crystal	space group	case	experiment	theory	remark	highest zone-center phonon [cm-1]
B1 KI	-	-	KI (Fm-3m): highest zone-centre phonon = 101 cm⁻¹ (film, far-infrared transmission)	PBEsol+D3(BJ)	without LO-TO splitting	117
γ-CuBr	#216	(111) in-plane biaxial strain of +2%	unstrained CuBr (F-43m): highest zone-centre phonon = 138 cm⁻¹ (single crystal, 80 K, Raman)	DFT-PBE	without LO-TO splitting	112
Li3Au	#225	-	-	DFT-PBE	without LO-TO splitting	364
TiCu	R-3m	-	-	EAM (force field)	doubtful: it relaxed to a cell whose proportions differ from the given one's by over 8%; without LO-TO splitting	283
CsNC	#38	cell parameters taken from CsNO	-	DFT-PBEsol	without LO-TO splitting	2096
LuPdZnAl	F-43m	-	-	MACE-MPA-0 (machine-learned potential)	without LO-TO splitting	213
SnGePb4	P3m1	-	-	PET-MAD-S 1.6 (machine-learned potential)	without LO-TO splitting	180
ZrPtSi	#62	(001) in-plane biaxial strain of +1.5%	-	DFT-PBEsol	without LO-TO splitting	379
InAlSb2	#115	(001) in-plane biaxial strain of -0.75%	-	PET-MAD-S 1.6 (machine-learned potential)	without LO-TO splitting	311
Ca2ZrTiO6	#38	-	-	rigid-ion Morse (force field)	doubtful: it relaxed to a cell whose proportions differ from the given one's by over 8%; without LO-TO splitting	1024
Ge7Si	Pmm2	-3% biaxial strain in the (100) plane	-	Tersoff (force field)	without LO-TO splitting	452
CdZnSeTe	#160	(10-10) in-plane biaxial strain of -1.2%	-	MACE-MPA-0 (machine-learned potential)	without LO-TO splitting	169